First-principles data

Crystal	Space group	Case	experimental value	Theory	Computed band gap [eV]
trigonal ScGeTe$_3$	P$\bar{3}$1m, No. 162	-	-	LMBJ	0.7
monoclinic Ba$_2$LaTaO$_6$	C2/m, No. 12	at 10 GPa	-	rev-vdW-DF2	3.7
monoclinic Ga2S3	Cc	at 8 GPa	Ga2S3 (Cc) at ambient pressure: band gap 3.2 eV	AK13	3.1
zinc-blende SiGe	-	+4.5% shear strain between [001] and [110]	Si0.5Ge0.5 (alloy, amorphous): optical gap 1.43 eV (film, hydrogenated a-Si,Ge:H, about 50 at.% Ge, magnetron sputtered, Tauc plot)	GFN1-xTB (tight binding)	0.1
cubic NaAg$_3$SnSe$_4$	P$\bar{4}$3m, No. 215	-	-	DFT (PBEsol)	0.2
tetragonal MgCdTe$_2$	P$\bar{4}$m2, No. 115	-	-	PBEsol0	2.8
Mg3ZnHg2O6	Pm	-	-	HSE06 hybrid DFT	2.6
tetragonal CdZn$_4$SSe$_4$	I$\bar{4}$m2, No. 119	-	-	HSEsol	2.1
VN	I4/mmm	on the lattice of FeN	unstrained VN (NaCl type, Fm-3m): band gap 0 eV (a metal, no gap)	WC	0.0
SnPt2Se6	P-3m1	+1% biaxial strain in the (0001) plane	-	OFR2	0.0
tetragonal LaSi$_2$Sb	P4/mmm, No. 123	-	-	LAK	0.0
ZnAl$_2$O$_4$ spinel	-	-3% biaxial strain in the (110) plane, other dimensions held	-	r2SCAN meta-GGA	5.1
rhombohedral Ga$_4$AlAs$_3$Sb$_2$	R3m, No. 160	-	-	HISS	0.8
LiIrSe2	No. 166	+1.5% biaxial strain parallel to (11-20)	-	HSE06 hybrid DFT	1.7
BaSr2Ga3	P-1	-	-	DFT (PBEsol)	0.0
monoclinic Sr$_4$As$_2$ClBr	P2/m, No. 10	-1% biaxial strain in the (100) plane	-	DFT (PBEsol)	1.2
cubic CsMgCl$_3$	Pm$\bar{3}$m, No. 221	on the lattice of CsCdCl3	unstrained CsMgCl3 (P63/mmc): band gap 8.5 eV	LDA (VWN)	3.3
rhombohedral MgCdO$_2$	R$\bar{3}$m, No. 166	-1% biaxial strain in the (0001) plane	-	MS2	1.6
YTaN2O	Fmm2	on the lattice of LaTaN2O	unstrained YTaN2O (alloy, Pnma): band gap 2.1 eV (diffuse reflectance)	B3PW91	2.6
tetragonal CaPtSn	P4/nmm, No. 129	-	-	HSE06 hybrid DFT	0.0
monoclinic Mg$_4$Zn$_2$S$_4$TeSe	Cm, No. 8	+3% shear strain between [001] and [010]	-	DFT (PBEsol)	2.4
tetragonal RbNaS	P4/nmm, No. 129	-	-	r2SCAN meta-GGA	3.0
C49 ZrSi$_2$	-	-3% biaxial strain in the (001) plane	unstrained ZrSi2 (Cmcm): band gap 0 eV (metallic, no gap)	HSE06 hybrid DFT	0.0
tetragonal K$_2$MgSiS$_4$	I$\bar{4}$2m, No. 121	-	-	HSE06 hybrid DFT	4.7
cubic HgMg$_3$Se$_4$	P$\bar{4}$3m, No. 215	-	-	PBEsol+D3(BJ)	1.2
gamma-Ca2SiO4	Pnma	-	-	B1WC	5.8
ZrAgInAl	Pmmm	-	-	HSE06 hybrid DFT	0.0
tetragonal MoRuNi$_2$	I4/mmm, No. 139	-	-	HSE06 hybrid DFT	0.0
triclinic SnSiSe$_4$	P$\bar{1}$, No. 2	-	-	HSE06+D3(BJ)	0.6
rhombohedral Ba$_2$HgCu	R3m, No. 160	-	-	HISS	0.0
tetragonal HgPbSe$_2$	P$\bar{4}$m2, No. 115	+1% biaxial strain in the (110) plane	-	HSE06 hybrid DFT	0.7
cubic LiNiAl$_2$	Fm$\bar{3}$m, No. 225	-	-	HISS	0.0